Within PBE, cubic scandium oxide is found to have a formation enthalpy of -3.55 eV atom⁻¹. In experiments on it, the formation enthalpy is -1910.6 kJ/mol.
cubic Y-Au-Cd compound YAu2Cd (Fm-3m, cubic) was studied in PBEsol, where its formation enthalpy equals -0.68 eV atom⁻¹.
Within PW91, monoclinic hafnium titanium niobium oxide Hf2TiNbO8 (Cm, monoclinic) is found to have a formation enthalpy of -3.18 eV atom⁻¹.
hexagonal gallium indium nitride Ga2InN3 (P63mc, hexagonal) was studied in LDA (remark: doubtful: it includes the strain energy of another functional's geometry), where its formation enthalpy equals -0.52 eV atom⁻¹.
orthorhombic scandium indium gallium nitride Sc2InGaN4 (Pmmm, orthorhombic) was studied in PET-OMat-S (machine-learned potential), where its formation enthalpy equals -0.86 eV atom⁻¹.
Within revPBE, V4HCl (P-1) is found to have a formation enthalpy of 0.10 eV atom⁻¹.
Within PET-MAD-S 1.6 (machine-learned potential), CuAlH4 (Cmmm) (remark: doubtful: it includes the strain energy of another functional's geometry) is found to have a formation enthalpy of 0.13 eV atom⁻¹.
Within r2SCAN, trigonal copper indium gallium oxide Cu2InGaO4 (P-3m1, trigonal) is found to have a formation enthalpy of -1.36 eV atom⁻¹.
Within PBEsol, hexagonal scandium ruthenium phosphide ScRuP (P-62m, hexagonal) is found to have a formation enthalpy of -1.25 eV atom⁻¹.
Within PET-OMAD-S (machine-learned potential), rhombohedral silver indium gold sulfide Ag6InAuS4 (R-3, rhombohedral) is found to have a formation enthalpy of 0.03 eV atom⁻¹.
Within PBEsol, paraelectric lithium niobate is found to have a formation enthalpy of -2.65 eV atom⁻¹. When LiNbO3 (R3c) is measured, the formation enthalpy is -1338 kJ/mol.
trigonal rhodium aluminide (RhAl) (P3m1, trigonal) was studied in MACE-MPA-0 (machine-learned potential), where its formation enthalpy equals -0.41 eV atom⁻¹. As measured, RhAl (Pm-3m) has a formation enthalpy of -212.7 kJ/mol (powder, direct synthesis calorimetry).
Within PBE+D3(BJ), monoclinic Mo4Se3Te5 (Pm, monoclinic) is found to have a formation enthalpy of -0.33 eV atom⁻¹.
orthorhombic scandium nickel silicide Sc3Ni4Si4 (Immm, orthorhombic) was studied in PBE, where its formation enthalpy equals -0.85 eV atom⁻¹.
monoclinic Mn-Fe-Co compound MnFeCo2 (P2/m, monoclinic) was studied in PBE, where its formation enthalpy equals 0.06 eV atom⁻¹.
Within PBE, Cs2CoAsI (Ima2) (remark: doubtful: it includes the strain energy of another functional's geometry) is found to have a formation enthalpy of -0.35 eV atom⁻¹.
orthorhombic titanium hafnium vanadium silicide Ti2HfVSi8 (C222, orthorhombic) was studied in LAK (remark: doubtful: it includes the strain energy of another functional's geometry), where its formation enthalpy equals -0.37 eV atom⁻¹.
cubic cobalt gallium carbide Co21Ga2C6 (Fm-3m, cubic) was studied in PBE, where its formation enthalpy equals 0.04 eV atom⁻¹.
rhombohedral cadmium metastannate (CdSnO3) (R32, rhombohedral) was studied in PBE, where its formation enthalpy equals -1.41 eV atom⁻¹.
Within PBE+rVV10L, monoclinic Pt-Ni compound PtNi5 (C2/m, monoclinic) (remark: doubtful: it includes the strain energy of another functional's geometry) is found to have a formation enthalpy of -0.04 eV atom⁻¹.
triclinic silver manganese fluoride Ag5MnF8 (P-1, triclinic) was studied in PBE+U, where its formation enthalpy equals -1.65 eV atom⁻¹.
trigonal hafnium zirconium nitride Hf3Zr5N8 (P3m1, trigonal) was studied in optB88-vdW (remark: doubtful: it includes the strain energy of another functional's geometry), where its formation enthalpy equals -1.96 eV atom⁻¹.
GeTaCSn (P3m1) was studied in r2SCAN (remark: doubtful: it includes the strain energy of another functional's geometry), where its formation enthalpy equals 0.57 eV atom⁻¹.
Within PBE, orthorhombic tantalum tungsten iron boride Ta2WFeB3 (Cmcm, orthorhombic) is found to have a formation enthalpy of -0.64 eV atom⁻¹.